Volume: calculated and measured

SiC (Cmc21). Calculations give 10.6 Å³/atom with DFT (r2SCAN), 10.49 Å³/atom with PET-OMat-S (machine-learned potential) and 10.35 Å³/atom with DFT-PBEsol. Experiment gives 10.35 Å³/atom (292 K, diffraction).

ZnP2O6 (Cc). Calculations give 14.03 Å³/atom with CHGNet 0.3.0 (machine-learned potential), 13.25 Å³/atom with DFT (r2SCAN), 13.81 Å³/atom with hybrid DFT (HSE06), 14.11 Å³/atom with PET-OMat-S (machine-learned potential) and 13.44 Å³/atom with DFT-PBEsol. Experiment gives 13.17 Å³/atom (293 K, diffraction).

NaH3SO5 (Cc). Calculations give 10.51 Å³/atom with a learned potential, on a structure that the potential relaxed and DFT didn't, by a learned potential, on a structure that it relaxed and DFT didn't. Experiment gives 10.83 Å³/atom (diffraction).

Zn3Mo2O9 (P21/m). Calculations give 14.28 Å³/atom with r2SCAN+rVV10, 14.57 Å³/atom with r2SCANh, 14.69 Å³/atom with DFT-PBEsol, 15.04 Å³/atom with hybrid DFT (HSE06) and 14.63 Å³/atom with DFT (r2SCAN). Measurements give 14.68 Å³/atom (diffraction).

Fe7Sb10O18Cl8 (P-1). Calculations give 17.66 Å³/atom with r2SCAN+U+rVV10. Experiment gives 17.82 Å³/atom (293 K, diffraction).

TbCuSb2 (P4/nmm). Calculations give 22.86 Å³/atom with DFT (r2SCAN), 21.83 Å³/atom with DFT-PBEsol and 23.13 Å³/atom with MACE-MPA-0 (machine-learned potential). Measurements give 22.33 Å³/atom (diffraction).

Ca5Au3 (I4/mcm). Calculations give 28.3 Å³/atom with DFT-PBE, 27.75 Å³/atom with DFT (r2SCAN) and 27.27 Å³/atom with r2SCAN+rVV10. In the lab it is 27.83 Å³/atom (diffraction).

CdSbS2Cl (Pnma). Calculations give 23.92 Å³/atom with DFT (r2SCAN), 24.44 Å³/atom with DFT-PBE, 22.3 Å³/atom with DFT (LDA), 24.15 Å³/atom with hybrid DFT (HSE06) and 24.68 Å³/atom with PET-OMat-S (machine-learned potential). In the lab it is 23.80 Å³/atom (293 K, diffraction).

YNiIn2 (Cmcm). Calculations give 21.05 Å³/atom with DFT-PBE, 20.59 Å³/atom with DFT (r2SCAN), 19.87 Å³/atom with SOGGA, 20.95 Å³/atom with PET-OMat-S (machine-learned potential) and 22.08 Å³/atom with BLYP. In the lab it is 20.52 Å³/atom (diffraction).

PbF2 (Fm-3m). Calculations give 17.58 Å³/atom with hybrid DFT (HSE06), 16.31 Å³/atom with DFT (LDA), 17.55 Å³/atom with PBE0, 17.3 Å³/atom with DFT (r2SCAN) and 17.94 Å³/atom with DFT-PBE. Experiment gives 17.38 Å³/atom (diffraction), 17.46 Å³/atom (diffraction) and 18.02 Å³/atom (diffraction).

Li2ThN2 (P-3). Calculations give 13.09 Å³/atom with MACE-MPA-0 (machine-learned potential), 13.04 Å³/atom with DFT (r2SCAN), 12.78 Å³/atom with DFT-PBEsol and 12.94 Å³/atom with r2SCAN+rVV10. Experiment gives 13.11 Å³/atom (diffraction).

C16H11N3 (P-1). Calculations give 9.502 Å³/atom with r2SCAN+D3(BJ), 9.44 Å³/atom with r2SCAN+rVV10, 9.498 Å³/atom with rVV10 and 9.797 Å³/atom with HSE06+D3. In the lab it is 9.89 Å³/atom (293 K, diffraction).

C6H14MgN8O14 (P-1). Calculations give 9.39 Å³/atom with r2SCAN+rVV10. In the lab it is 9.83 Å³/atom (150 K, diffraction).

NiS (R3m). Calculations give 15.02 Å³/atom with DFT (r2SCAN). In the lab it is 13.96 Å³/atom (diffraction).

Nb9PdAs7 (P-6). Calculations give 16.95 Å³/atom with DFT (r2SCAN). Experiment gives 16.84 Å³/atom (295 K, diffraction).

Sr3Al2Si3O12 (Ia-3d). Calculations give 11.23 Å³/atom with DFT (r2SCAN) and 11.04 Å³/atom with r2SCAN0. Measurements give 10.96 Å³/atom (diffraction).